First-principles data

Task: estimate the DFT (PBEsol) result for triclinic Cd2SSe (space group P1).
Answer: lattice parameter a 4.213 Å, unit cell dimension b 7.300 Å and c 11.15 Å

Task: estimate the rev-vdW-DF2 result for alpha-titanium(III) chloride.
Answer: lattice parameter a 5.952 Å, c 17.43 Å, theoretical density 2.872 g/cc, mean distance to the closest neighbouring atom 2.412 Å and average layer spacing d_avg 5.811 Å
Experiment gives it a = 6.13, c = 17.54 Å (DO5) and a density of 2.71 g/cm³ (α, X-ray diffraction).

Q: What does r2SCAN meta-GGA give for Ga substituting for Zn (site 2 of 2) in CdZnS2 (space group R3m) (1 in 8)?
A: The lattice parameter a is 3.993 Å, the c is 39.41 Å, the average distance from the dopant site to its 4 nearest neighbors is 2.434 Å and the per-atom volume change ΔV/V0 is 1.347 %.

Q: What does DFT (PBEsol) give for rhombohedral In2GaAl2As5 (space group R3m)?
A: The lattice parameter a is 4.129 Å, the c is 50.66 Å, the theoretical density is 4.849 g/cc, the mean distance to the closest neighbouring atom is 2.499 Å and the shortest nearest-neighbor distance is 2.449 Å.

Q: What does DFT (PBEsol) give for cubic sulphur (space group Pm-3m)?
A: The lattice parameter a is 2.542 Å, the theoretical density is 3.240 g/cc, the mean distance to the closest neighbouring atom is 2.542 Å and the mean S–neighbor distance (6 nearest neighbors) is 2.542 Å.
In the lab, S (rhombic α, Fddd) shows a density of 2.07 g/cm³ (293 K).

Q: What does DFT (PBE) give for FeSb2 (space group Pnnm)?
A: The lattice parameter a is 5.752 Å, the unit cell dimension b is 6.508 Å, the c is 3.313 Å, the theoretical density is 8.017 g/cc, the mean distance to the closest neighbouring atom is 2.576 Å and the shortest nearest-neighbor distance is 2.576 Å.
Measurements on it find a = 5.833, b = 6.736, c = 3.197 Å (diffraction, on the paper's own axes) and a density of 8.27 g/cm³ (seinajokite, marcasite type).

Task: estimate the DFT (PBEsol) result for monoclinic Pb2P2S7 (space group C2).
Answer: lattice parameter a 11.77 Å, unit cell dimension b 6.127 Å, c 7.600 Å, theoretical density 4.433 g/cc, mean distance to the closest neighbouring atom 2.186 Å and β angle of the conventional unit cell 106.7 °

Task: estimate the DFT-LDA result for monoclinic lanthanum yttriate (space group P2_1/m).
Answer: lattice parameter a 5.780 Å, unit cell dimension b 3.737 Å, c 6.576 Å, theoretical density 6.449 g/cc, mean distance to the closest neighbouring atom 2.259 Å and β angle of the conventional unit cell 90.56 °

Task: estimate the r2SCAN meta-GGA result for zirconium substituting for yttrium in trigonal MgYAg (space group P31m) (1-in-9 replacement).
Answer: lattice parameter a 7.607 Å, c 4.146 Å, average distance from the dopant site to its 11 nearest neighbors 3.197 Å and per-atom volume change ΔV/V0 -1.617 %

Task: estimate the DFT-LDA result for chlorine substituting for sulfur (site 1 of 6) in monoclinic CdHgS2 (space group Cm) (x_Cl = 8.33%).
Answer: lattice parameter a 21.42 Å, unit cell dimension b 4.140 Å, c 6.768 Å, average distance from the dopant site to its 4 nearest neighbors 2.753 Å and per-atom volume change ΔV/V0 2.309 %

Q: What does DFT (PBE) give for Cr substituting for Mn in Ba2MnO3 (space group C2/c) (1 in 4) (remark: not the ground state)?
A: The lattice parameter a is 5.823 Å, the unit cell dimension b is 11.61 Å, the c is 12.82 Å, the average distance from the dopant site to its 4 nearest neighbors is 2.013 Å and the per-atom volume change ΔV/V0 is -0.897 %.

Q: What does DFT (PBE) give for phosphorus substituting for oxygen (next to 1 Ir and 2 Ti) in orthorhombic TiIrO4 (space group Pmmm) (1-in-16 replacement)?
A: The lattice parameter a is 3.131 Å, the unit cell dimension b is 6.430 Å, the c is 6.846 Å, the average distance from the dopant site to its 3 nearest neighbors is 2.247 Å and the per-atom volume change ΔV/V0 is 5.752 %.

Q: What does DFT (PBE) give for chlorine substituting for oxygen (site 5 of 5) in orthorhombic Ba2TiSnO6 (space group Pmm2) (1-in-24 replacement)?
A: The lattice parameter a is 4.123 Å, the unit cell dimension b is 8.191 Å, the c is 4.296 Å, the average distance from the dopant atom to the nearest neighboring atom is 2.426 Å and the per-atom volume change ΔV/V0 is 4.059 %.

Task: estimate the DFT (PBEsol) result for tetragonal Zr2Ti2Mg3Cd (space group I4mm).
Answer: lattice parameter a 4.189 Å and c 18.44 Å

Q: What does PBE+D3(BJ) give for triclinic As2Sb2Se3Te3 (space group P-1)?
A: The lattice parameter a is 4.034 Å, the unit cell dimension b is 7.012 Å, the c is 9.807 Å, the theoretical density is 6.242 g/cc, the mean distance to the closest neighbouring atom is 2.760 Å and the mean Se–neighbor distance (3 nearest neighbors) is 2.796 Å.

Task: estimate the r2SCAN meta-GGA result for tungsten substituting for tantalum (site 2 of 2) in monoclinic Ta4NbC5 (space group C2/m) (1-in-12 replacement).
Answer: lattice parameter a 10.48 Å, unit cell dimension b 3.157 Å, c 7.731 Å, average distance from the dopant site to its 6 nearest neighbors 2.229 Å and per-atom volume change ΔV/V0 -0.442 %